PtCoO2 (R-3m), at 10 GPa
functional: hybrid DFT (HSE06)
theoretical band gap: 0.00 eV
observed: PtCoO2 (delafossite 3R, R-3m) at ambient pressure: band gap 0 eV (metallic, no gap)

AgBC4P4 (P-43m)
functional: DSH
theoretical band gap: 5.08 eV

Au8SeF6 (R-3), on the lattice of Au8SF6
functional: r2SCAN+D3(BJ)-ATM
theoretical band gap: 0.00 eV

NaLi2MoF6 (R-3), +3% uniaxial strain along [0001], other dimensions held
functional: hybrid DFT (HSE06)
theoretical band gap: 4.46 eV

ZnCd4S2Te3 (R3m)
functional: HSE12
theoretical band gap: 1.20 eV

SiBr4 (I-42m)
functional: DD-RSH-CAM
theoretical band gap: 7.61 eV

TaNbCN (P6_3mc)
functional: WC
theoretical band gap: 0.00 eV

BiSF (P3m1)
functional: rVV10
theoretical band gap: 1.40 eV

In4AlAs5 (Imm2)
functional: hybrid DFT (HSE06)
theoretical band gap: 0.74 eV

orthorhombic Bi2SiO5 (Cmc2_1)
functional: DD-RSH-CAM
theoretical band gap: 4.88 eV

Y2Pt3PdAl2 (P3m1)
functional: AM05
theoretical band gap: 0.00 eV

Y2W2O9 (P-1), keeping the La2W2O9 lattice
functional: r2SCANh
theoretical band gap: 4.19 eV

TaNb2Mo3 (P4/mmm), on the lattice of TaW2Mo3
functional: hybrid DFT (HSE06)
theoretical band gap: 0.00 eV

In2Al3Sb5 (R3m)
functional: r2SCANh
theoretical band gap: 1.42 eV

Sn2HfSiO6 (R3)
functional: r2SCAN+rVV10
theoretical band gap: 2.26 eV

SnSi2Ge4C (Pm)
functional: hybrid DFT (HSE06)
theoretical band gap: 0.00 eV

Mg2La3Sn (Cmmm)
functional: HISS
theoretical band gap: 0.00 eV

InNbO4 (Pnc2)
functional: mBEEF
theoretical band gap: 3.91 eV

Ca3Sr3As4P2 (P-62m), on the lattice of Ba3Sr3As4P2
functional: DFT-PBEsol
theoretical band gap: 0.00 eV

ZrHfN2 (Pmmn)
functional: LDA (VWN)
theoretical band gap: 0.00 eV

Fe2CrCSn (P4/mmm), +3% uniaxial strain parallel to [001]
functional: DFT (r2SCAN)
theoretical band gap: 0.00 eV

Y2CuGa (Fm-3m)
functional: SCAN
theoretical band gap: 0.00 eV

Na2SnTeO6 (R3), -1% uniaxial strain parallel to [0001]
functional: DFT-PBEsol
theoretical band gap: 2.60 eV

Ga2STe2 (I4_1md), keeping the In2STe2 lattice
functional: DFT (r2SCAN)
theoretical band gap: 0.87 eV